| Formula | Space group | System | Functional | Result | experiment |
|---|---|---|---|---|---|
| Bi$_6$NbO$_8$Cl$_7$ | P2$_1$/m, #11 | - | r2SCAN+D4 | bulk modulus K 48 GPa | - |
| hafnium digermanide (HfGe$_2$) | Pmmn, #59 | (110) surface plane | r2SCAN meta-GGA | surface energy γ 1.1 J m⁻² | - |
| palladium tin fluoride PdSnF$_6$ | R$\bar{3}$, #148 | - | r2SCAN meta-GGA | E$_{form}$ -2.2 eV atom⁻¹ | - |
| Sr16Zr7SbO32 | P-1 | - | r2SCAN0 | total magnetic moment per atom 0.0 μ_B/atom | - |
| AlB2-type manganese diboride | - | - | r2SCAN meta-GGA | largest site-resolved magnetic moment 2.92 Bohr magnetons; magnetic polarization J 0.00 T; absolute value of the spin polarization at E$_F$ 0.00 %; energy of the lowest non-ferromagnetic order relative to the ferromagnetic state -209 meV per magnetic atom | ordered moment = 2.6 μB (powder, for Mn, neutron diffraction), saturation moment per atom = 0.0633 μB (AlB2 type) |
| mercuric molybdate (HgMoO$_4$) | C2/c, #15 | - | DD-r2SCANH with spin-orbit coupling | calculated E$_{gap}$ 4.1 eV | - |
| gallium fluoride Ga$_3$F$_8$ | C2/c, #15 | - | PBE0 | calculated E$_{gap}$ 4.5 eV | - |
| ordered Hf$_{0.5}$Zr$_{0.5}$O$_2$ | C2/m, #12 | - | HSE06 hybrid DFT | calculated E$_g$^dir 6.02 eV | - |